Crystal & Space group & System & measured & Theory & Computed bandgap energy [eV] \\
\hline
YCuGeS$_3$ & P2$_1$/m & on the lattice of YCuSnS3 & - & DD-PBE0+SOC & 1.81 \\
CdKCl$_{2}$Br & P4/mmm & - & - & r2SCAN+SOC & 2.03 \\
Zn2CdHgSe4 & I-42m & - & - & HSE06 & 1.33 \\
vacancy-ordered double perovskite Rb$_{2}$SeBr$_{6}$ & - & - & - & PBEsol & 1.57 \\
Ti4Fe5Ga & P4/mmm & - & - & HSE06 & 0.00 \\
TaGaO$_{4}$ & P1 & - & TaGaO4 (P2/c): band gap = 4.61 eV (powder, diffuse reflectance) & HSE06 & 4.69 \\
Zr$_{4}$Ca$_{4}$O$_{11}$ & Amm2 & - & - & HSE06 & 1.06 \\
CuNCO & P2$_{1}$/m & - & - & HSE06+D3 & 4.53 \\
C$_{4}$H$_{5}$BrClN$_{3}$ & P$\bar{1}$ & at p = 0.5 GPa & - & r2SCAN+D3(BJ) & 2.53 \\
LiIn2F6 & P321 & - & - & PBEsol & 0.00 \\
C$_{12}$H$_{12}$N$_{2}$Te$_{2}$ & P$\bar{1}$ & under uniaxial strain of +3% in the [001] direction, other dimensions fixed & - & HSE06+D3(BJ) & 2.15 \\
Hg$_{3}$ZnMg$_{2}$Sr$_{2}$Si$_{4}$ & Cm & at the lattice parameters of Sr$_{2}$Mg$_{2}$ZnCu$_{3}$Si$_{4}$ & - & HSE06 & 0.00 \\
Mo$_{2}$Y$_{5}$O$_{12}$ & C2/m & - & - & PBEsol+DMFT & 0.00 \\
Zr$_{5}$Se$_{4}$ & I4/m & - & - & r2SCAN & 0.00 \\
ZnYIn & P$\bar{6}$2m & - & - & HSE06 & 0.00 \\
VOF$_{3}$ & Aem2 & - & - & DD-RSH-CAM & 6.68 \\